{"formula": "LiCuSn", "sg": "P63/mmc", "xc": "MS2", "remark": "doubtful", "average DOS within approximately ±0.2 eV of the Fermi level [states/eV per atom]": 0.244}
{"formula": "hafnium nitride", "sg": "Fm3̄m", "case": "lattice fixed to that of InN", "xc": "optB88-vdW", "average DOS within approximately ±0.2 eV of the Fermi level [states/eV per atom]": 0.358, "Fermi-surface average of vF [10⁵ m/s]": 9.604, "Hill shear modulus [GPa]": 109.7, "Hill-averaged Young's modulus [GPa]": 269.8, "stiffness matrix element C11 [GPa]": 345.3, "stiffness matrix element C12 [GPa]": 76.33, "expt.": "unstrained HfN (Fm-3m): Young's modulus = 420 GPa (ceramic, 298 K, stoichiometric, porosity unknown), C11 = 679 GPa (295 K, neutron scattering); unstrained HfN (cubic, Fm-3m): shear modulus = 202 GPa; unstrained HfN (rock salt, Fm-3m): C12 = 119 GPa"}
{"formula": "Ga₃AlN₂As₂", "sg": "Cmm2", "xc": "PBE+D3", "average DOS within approximately ±0.2 eV of the Fermi level [states/eV per atom]": 0.133}
{"formula": "TiMoTe₄", "sg": "P6̄m2", "case": "+3% [112̄0]/[0001] shear strain", "xc": "rVV10", "average DOS within approximately ±0.2 eV of the Fermi level [states/eV per atom]": 0.314, "E_strain [meV atom⁻¹]": 0.844, "τ [GPa]": 0.326}
{"formula": "rock-salt indium phosphide", "xc": "GGA-PBEsol", "average DOS within approximately ±0.2 eV of the Fermi level [states/eV per atom]": 0.556}
{"formula": "ZrTaCSi", "sg": "R3m", "xc": "vdW-DF", "average DOS within approximately ±0.2 eV of the Fermi level [states/eV per atom]": 0.642, "Fermi-surface average of vF [10⁵ m/s]": 3.981}
{"formula": "In2PSb", "sg": "P3m1", "xc": "r²SCAN", "average DOS within approximately ±0.2 eV of the Fermi level [states/eV per atom]": 0.035}
{"formula": "TiTaGe₄", "sg": "F222", "case": "-0.5% biaxial strain parallel to (100)", "xc": "GGA-PBE", "average DOS within approximately ±0.2 eV of the Fermi level [states/eV per atom]": 0.337, "E_strain [meV atom⁻¹]": 0.856, "average in-plane normal stress (+ tensile, − compressive) [GPa]": -1.557}
{"formula": "zirconium ditelluride", "case": "two-dimensional structure", "xc": "LDA", "average DOS within approximately ±0.2 eV of the Fermi level [states/eV per atom]": 0.341}
{"formula": "TiNbSi4", "sg": "Amm2", "xc": "WC", "average DOS within approximately ±0.2 eV of the Fermi level [states/eV per atom]": 0.404}
{"formula": "NbWCo6", "sg": "P-6m2", "xc": "LDA", "average DOS within approximately ±0.2 eV of the Fermi level [states/eV per atom]": 0.957}
{"formula": "CrMoN2", "sg": "P63/mmc", "case": "+2.4% biaxial strain in the (0001) plane", "xc": "r²SCAN", "average DOS within approximately ±0.2 eV of the Fermi level [states/eV per atom]": 0.673, "E_strain [meV atom⁻¹]": 19.65, "average in-plane normal stress (+ tensile, − compressive) [GPa]": 14.53}
{"formula": "In₄P₂NSb", "sg": "R3m", "case": "-0.5% biaxial strain parallel to (0001)", "xc": "WC", "average DOS within approximately ±0.2 eV of the Fermi level [states/eV per atom]": 0.128, "E_strain [meV atom⁻¹]": 0.441, "average in-plane normal stress (+ tensile, − compressive) [GPa]": -0.570}
{"formula": "rock-salt InAs", "sg": "Fm-3m", "xc": "GGA-PBE", "average DOS within approximately ±0.2 eV of the Fermi level [states/eV per atom]": 0.607, "Fermi-surface average of vF [10⁵ m/s]": 8.019, "Hill shear modulus [GPa]": 25.11, "Hill-averaged Young's modulus [GPa]": 66.34, "relative energy vs. the sphalerite-type polymorph [meV atom⁻¹]": 195.8, "Poisson's ratio (Hill)": 0.321, "expt.": "InAs (F-43m): shear modulus = 29.5 GPa (isotropic average of measured elastic constants), Young's modulus = 74 GPa, Poisson's ratio = 0.3"}
{"formula": "W2GeSi3", "sg": "Cm", "case": "-1.2% biaxial strain in the (001) plane", "xc": "GGA-PBE", "average DOS within approximately ±0.2 eV of the Fermi level [states/eV per atom]": 0.121, "E_strain [meV atom⁻¹]": 6.379, "average in-plane normal stress (+ tensile, − compressive) [GPa]": -6.097}
{"formula": "Pt2MnGa", "sg": "Fm-3m", "xc": "GGA-PBE", "average DOS within approximately ±0.2 eV of the Fermi level [states/eV per atom]": 0.515, "Fermi-surface average of vF [10⁵ m/s]": 6.303, "DOS spin polarization near EF [%]": -16.92, "largest single-site spin moment (m_max) [μ_B]": 3.768}
{"formula": "titanium ditelluride", "case": "two-dimensional structure", "xc": "GGA-PBE", "average DOS within approximately ±0.2 eV of the Fermi level [states/eV per atom]": 0.475}
{"formula": "MgPt2In3", "sg": "R3m", "xc": "GGA-PBEsol", "average DOS within approximately ±0.2 eV of the Fermi level [states/eV per atom]": 0.442}
{"formula": "VSnS₄", "case": "two-dimensional structure, under an in-plane biaxial strain of +2%", "xc": "r²SCAN", "average DOS within approximately ±0.2 eV of the Fermi level [states/eV per atom]": 0.332, "DOS spin polarization near EF [%]": 81.51, "largest single-site spin moment (m_max) [μ_B]": 0.986}
{"formula": "GdY", "sg": "R3̄m", "xc": "WC", "remark": "not the ground state", "average DOS within approximately ±0.2 eV of the Fermi level [states/eV per atom]": 1.833, "Fermi-surface average of vF [10⁵ m/s]": 2.502, "DOS spin polarization near EF [%]": -20.62, "largest single-site spin moment (m_max) [μ_B]": 7.092}
{"formula": "TiCrSb₂", "sg": "P3̄m1", "xc": "PW91", "remark": "doubtful", "average DOS within approximately ±0.2 eV of the Fermi level [states/eV per atom]": 0.673, "Fermi-surface average of vF [10⁵ m/s]": 2.381, "DOS spin polarization near EF [%]": 5.66, "largest single-site spin moment (m_max) [μ_B]": 3.075}
{"formula": "AlIn₃Sb₂Bi₂", "sg": "Fmm2", "case": "+2% strain applied along the [010] axis", "xc": "GGA-PBE", "average DOS within approximately ±0.2 eV of the Fermi level [states/eV per atom]": 0.320, "E_strain [meV atom⁻¹]": 0.973, "uniaxial stress σ (positive in tension) [GPa]": 0.514}
{"formula": "Ti2PdNiSi4", "sg": "Pm", "case": "at 3 GPa", "xc": "r²SCAN", "average DOS within approximately ±0.2 eV of the Fermi level [states/eV per atom]": 0.379}
{"formula": "cesium monosilicide", "sg": "Cmcm", "xc": "GGA-PBEsol", "average DOS within approximately ±0.2 eV of the Fermi level [states/eV per atom]": 0.622}